First-principles data

- cubic Mn4Ni3As4 (#215): r2SCAN density 6.84 g/cm³, energy above competing phases -11 meV/atom, cohesive energy 3.92 eV/atom, states at Fermi level 0.32 per eV per atom
- ThCo3Ni2 (P6/mmm): r2SCAN+rVV10 magnetic moment 0.0 μB per atom
- Pb2MnF6 (Fmm2): r2SCAN+U volume 15 Å³ per atom
- LaIrGe (Pnma), no spin: r2SCAN formation energy -0.9 eV per atom
- CaGa2Ge2 (P-3m1): r2SCAN density 4.98 g/cm³, cohesive energy 3.48 eV/atom, states at Fermi level 0.14 per eV per atom
- orthorhombic SbO2F (#62): r2SCAN density 5.59 g/cm³, cohesive energy 3.96 eV/atom
- RaMgGeTe4 (I-4): HSE06+D3 computed band gap 0.9 eV
- monoclinic LaPI (#12): r2SCAN+rVV10 volume 34 Å³ per atom
- cubic LaAl (#221): r2SCAN volume 28 Å³ per atom
- B1 CaS: evGW0 from PBE least direct gap by evGW0 5.44 eV; vs lab value: smallest direct gap 5.34 eV (NaCl structure, 2 K, at X)
- orthorhombic CaCo3O5 (#63): r2SCAN volume 10 Å³ per atom
- tetragonal BaLaTa2N5 (#123): r2SCAN volume 15 Å³ per atom
- orthorhombic Al2VO4 (#65): r2SCAN+U largest atomic moment 2.02 μB, magnetisation 0.00 T, size of the spin polarisation at Fermi level 0.0 %, lead of parallel spins over the best other order -109 meV per magnetic atom
- rhombohedral Na3AuS2 (#167): HSE06 volume 24 Å³ per atom; vs lab value: volume 23.31 Å³/atom (diffraction)
- double perovskite Sr2NiOsO6 (#87): r2SCAN+U density 7.11 g/cm³, energy above competing phases -29 meV/atom, states at Fermi level 0.44 per eV per atom
- NaLiGeS3 (Cc): r2SCAN+rVV10 computed band gap 3.0 eV